Computed values

Task: estimate the PET-OMAD-S (machine-learned potential) result for Ag3SBr (R3).
Answer: V/N 21.2 Å³ per atom

Measurements on PdFe3 (Pm-3m) find a volume of 13.91 Å³/atom (diffraction).
Q: What does PBE give for L12 PdFe$_{3}$?
A: The V/N is 12.9 Å³ per atom.

Q: What does PET-OMAD-S (machine-learned potential) give for Si$_{2}$GeP$_{4}$ (P2$_{1}$/m)?
A: The V/N is 21.7 Å³ per atom.

Task: estimate the r2SCAN+rVV10 result for GaPN$_{2}$ (P$\bar{6}$2m).
Answer: V/N 11.8 Å³ per atom